First-principles data

Y3Ir2 [R-3] was studied in DFT (r2SCAN), where its average volume per atom equals 23 A^3/atom.

Within DFT (r2SCAN), Be2Zr [#227] is found to have a largest local moment of 0.57 μB, a μ_0M_s of 0.31 T, a magnitude of the spin polarization at the Fermi level of 7 % and a magnetic energy difference ΔE = E_other − E_FM (lowest-energy other order) of 15.2 meV per magnetic atom.

As4KNdRu4 [#12] was studied in DFT (r2SCAN) (remark: 4f moments left out), where its magnetic moment per atom equals 0.0 Bohr magnetons per atom.

Br2Hg3Te2 [#199] was studied in r2SCAN+D4, where its magnetic moment per atom equals 0.0 Bohr magnetons per atom.

Within DFT (PBE), Gd6MnSn2 [#189] is found to have a crystal density of 7.92 g cm⁻³, an E_hull (compound itself excluded from the hull) of 14 meV atom⁻¹, a cohesive energy of 4.01 eV per atom and an electronic DOS g(E_F) of 0.87 per eV per atom.

Cs3Co2Fe2O8 [P2] was studied in r2SCAN+U, where its magnetic moment per atom equals 0.1 Bohr magnetons per atom.

B6LaMn12 [#12] was studied in DFT (r2SCAN), where its largest local moment equals 2.93 μB, its μ_0M_s equals 0.00 T, its magnitude of the spin polarization at the Fermi level equals 0.0 % and its magnetic energy difference ΔE = E_other − E_FM (lowest-energy other order) equals -123 meV per magnetic atom.

Within DFT (r2SCAN), B7O9Cl3 [R3] is found to have an E_f of -2.2 eV per atom.

BaCdS2 [#166] was studied in DFT (r2SCAN), where its E_f equals -1.5 eV per atom.

Al3FeO6 [#146] was studied in r2SCAN+U (remark: the magnetic order is undecided), where its magnetic moment per atom equals 0.5 Bohr magnetons per atom.

Within DFT (r2SCAN), Ce2N2Ni [#139] is found to have a K_0 of 141 GPa.

WSi2N4 [P63/mmc] was studied in r2SCAN+rVV10, where its E_f equals -1.2 eV per atom.

Within DFT (r2SCAN), Re4Os5Pd [Amm2] is found to have an E_f of 0.0 eV per atom.

Within DFT (PBE), NiTi2S4 [C2/m] is found to have an E_f of -1.2 eV per atom.

Within hybrid DFT (HSE06), TlBiO2 [P21/m] is found to have a calculated electronic band gap of 1.9 eV.

Within hybrid DFT (HSE06), As2CdO6 [#162] is found to have a bulk modulus K at the HSE06 level of 151 GPa, a shear modulus (HSE06) of 69 GPa and a Young's modulus E from the HSE06 hybrid functional of 179 GPa.

Within DFT (r2SCAN), B8Ba3O16Sr [#3] is found to have a magnetic moment per atom of 0.0 Bohr magnetons per atom.

Pt2ScSi [#62] was studied in DFT (r2SCAN), where its E_f equals -1.2 eV per atom.

BCoMn [#189] was studied in DFT (r2SCAN), where its crystal density equals 7.41 g cm⁻³, its E_hull (compound itself excluded from the hull) equals 5 meV atom⁻¹, its cohesive energy equals 5.09 eV per atom and its electronic DOS g(E_F) equals 0.33 per eV per atom.

Within r2SCAN+rVV10, Cl3Fe [#15] is found to have an average volume per atom of 25 A^3/atom. Experiment gives Cl3Fe (R-3) a volume of 23.04 Å³/atom (diffraction).

Rb2S2Zn [#72] was studied in DFT (r2SCAN), where its magnetic moment per atom equals 0.0 Bohr magnetons per atom.

Within r2SCAN+rVV10, RbRh2Te6V [#162] is found to have an E_f of -0.5 eV per atom.

As3IrSi3 [#161] was studied in DFT (r2SCAN), where its crystal density equals 6.33 g cm⁻³, its E_hull (compound itself excluded from the hull) equals 82 meV atom⁻¹ and its cohesive energy equals 4.52 eV per atom.

Within r2SCAN+rVV10, Ag2PdBr6 [C2/m] is found to have a magnetic moment per atom of 0.0 Bohr magnetons per atom.